First-principles data

Ca3SSe2 (P-6m2), (11-20) slab, film 6.1 angstroms in thickness by HSE06@PBE => calculated direct gap E_g,dir 2.884 eV
Ge4H, 2D sheet, H → Br in the outermost H layer by HSEsol => calculated direct gap E_g,dir 0.848 eV
α-quartz silicon dioxide by DFT-r2SCAN => calculated direct gap E_g,dir 6.662 eV; vs experiment: SiO2 (P42/mnm): optical gap 8.75 eV (single crystal, 290 K, optical absorption threshold)
c-boron monophosphide, (110) slab, film 6.4 angstroms in thickness by HSE06@PBE => calculated direct gap E_g,dir 2.344 eV; vs experiment: BP (F-43m): smallest direct gap 4.25 eV (film, photo- and electroreflectance)